Simulation summary

- CdI2-type MgI2 (P-3m1): PBE+rVV10L volume 35 Å³ per atom [measured: volume = 34.18 Å³/atom (150 K, diffraction)]